Computed values

HgZnSe2 (P3m1), (11-20) surface, 6.2 Å film; RPBE; calculated electronic band gap: 1.60 eV
cubic boron nitride(110), film thickness 16.6 Å; PBE; E_surf: 2.78 J/m^2
CsKPtCl3Br3(11-20) (R3m, no. 160), film thickness 11.2 Å; HSEsol; electron affinity: 4.74 eV
Ni2AsBi (P-6m2, no. 187); PBEsol; enthalpy of formation: -0.13 eV/atom
NbMoN2 (Pmm2, no. 25), neutral N self-interstitial (N_i), 32-atom cell, μi = μi(pure element); PBEsol (remark: doubtful: it includes the strain energy of another functional's geometry); ΔEf: 2.85 eV
beta-PtI2 (P21/c), (001) surface, 6.7 Å film; MACE-MPA-0+D3(BJ) (machine-learned potential); E_surf: 0.61 J/m^2
HfSnO4, (010) slab, film thickness ca. 10 Å, Miller indices {110} in the underlying tetragonal lattice, S substitution at the outermost O positions; PBE; electron work function: 5.33 eV
NaCl-type barium monosulfide(110), film thickness 6.7 Å; HSE06; calculated electronic band gap: 2.02 eV; vs observed: bulk BaS (rock salt, Fm-3m): band gap 3.78 eV (indirect)
BaSrBi(100) (Imm2, no. 44), film thickness 10.3 Å; PBE+D3 (remark: doubtful); electron work function: 1.15 eV
PtNi3Al4 (C2/m, no. 12), Ir replacing Pt (Ir_Pt), substituted fraction x = 1/4; PBEsol; density of states within about 0.4 eV of the Fermi energy: 0.403 states/eV per atom
potassium strontium orthovanadate (Pnma, no. 62); HSE06; calculated largest gap near EF: 5.320 eV; calculated occupied-unoccupied gap: 5.320 eV
CuZn2InSe4 (I-42m, no. 121), neutral vacancy on the Zn sublattice (V_Zn), 32-atom cell, μi = μi(pure element); PET-OMat-S (machine-learned potential); ΔEf: 2.20 eV
ordered Si0.5Ge0.5(100) (Pmma, no. 51), 9.8 Å thick hydrogen-passivated film; PET-OMAD-S (machine-learned potential); excess energy per unit surface area vs. the bulk and free H2 molecules: 0.219 J/m^2
FePI (Pmn21, no. 31), Ge replacing P (Ge_P), substituted fraction x = 1/8; optB86b-vdW (remark: doubtful: the moment doesn't fit the electron count, so bands are partly filled on this k-mesh); net spin magnetic moment per cell: 0.851 μB; maximum local spin moment: 0.290 μB
ordered In0.5GaAl0.5O3 (R3, no. 146); LDA; mean atomic volume: 9.8 Å³ per atom
Ge2Si (Pm, no. 6), B replacing Si (B_Si) (site 2 of 4), substituted fraction x = 1/8; rVV10 (remark: doubtful: it includes the strain energy of another functional's geometry); energy of substitution: 0.74 eV
YZrCl2, ultrathin sheet; r²SCAN (remark: doubtful); density of states within about 0.4 eV of the Fermi energy: 0.588 states/eV per atom
Ti2CO (R-3m, no. 166); MACE-MPA-0 (machine-learned potential); G_Hill: 117.8 GPa; polycrystalline Young's modulus (Hill): 298.2 GPa; elastic tensor component C11: 391.3 GPa; elastic tensor component C12: 128.9 GPa; elastic tensor component C13: 124.3 GPa; elastic tensor component C33: 377.9 GPa
ordered In0.8Ga0.2As0.4Sb0.6 (R3m, no. 160); PBE (remark: doubtful); elastic tensor component C44: 19.10 GPa; Poisson's ratio from the Hill-averaged bulk and shear moduli: 0.296; theoretical Vickers hardness (Hv, empirical model): 2.927 GPa; speed of sound (longitudinal, polycrystalline): 3.544 km s⁻¹; transverse acoustic velocity vT in polycrystalline form: 1.909 km s⁻¹; Debye temperature (elastic): 198.6 K
zinc-blende ZnSe (F-43m), (110) surface, 12.2 Å film; PBE; electron affinity: 4.04 eV; vs observed: electron affinity 4.12 eV ((110) face, photoemission ionisation energy minus band gap)
ordered Mg0.5Cd0.5S0.5Te0.5 (R3m, no. 160); PBEsol; unit cell dimension a: 4.308 Å; lattice parameter c: 21.16 Å
HfGeSiN4 (Cc); PET-OMAD-S (machine-learned potential); mean atomic volume: 11.4 Å³ per atom
Ru2Pt2NiAl5 (P4mm, no. 99); PBEsol; density of states within about 0.4 eV of the Fermi energy: 0.429 states/eV per atom
BiRuO3 (R3c, no. 161), neutral Bi-on-Ru antisite defect (Bi_Ru), 30-atom cell, μi = μi(pure element); PET-OMAD-S (machine-learned potential); ΔEf: 0.44 eV
MgS (P63mc), neutral S vacancy (site 2 of 4), 48-atom cell; PBE0@PBE; calculated largest gap near EF: 3.426 eV; calculated occupied-unoccupied gap: 3.426 eV
HfTaO4(101) (P4/mmm, no. 123), film thickness 5.8 Å; PBEsol; calculated electronic band gap: 0.00 eV
NiSi2 (Fm-3m), Bi substituting for Si, 12.5% Bi; LAK; density of states within about 0.4 eV of the Fermi energy: 0.340 states/eV per atom
cubic perovskite potassium metatantalate, As replacing O (As_O), substituted fraction x = 1/24; rSCAN (remark: doubtful: it includes the strain energy of another functional's geometry); energy of substitution: 8.92 eV
ordered NbMoS0.5Se3.5 (P3m1, no. 156), neutral vacancy on the Se sublattice (V_Se) (site 4 of 7), cell size N_atoms = 36; rev-vdW-DF2; mean outward NN displacement Δr around the defect: 0.163 Å; largest displacement of a host atom: 0.341 Å
alpha-elemental chromium(110), film thickness 6.0 Å; optB88-vdW (remark: doubtful); density of states within about 0.2 eV of the Fermi energy: 1.203 states/eV per atom
In3Sr(0001) (P63/mmc, no. 194), film thickness 10.0 Å; PBE; calculated electronic band gap: 0.00 eV
nitratine (nitrate of soda), Mg replacing Na (Mg_Na), substituted fraction x = 1/8; PBEsol; energy of substitution: -0.10 eV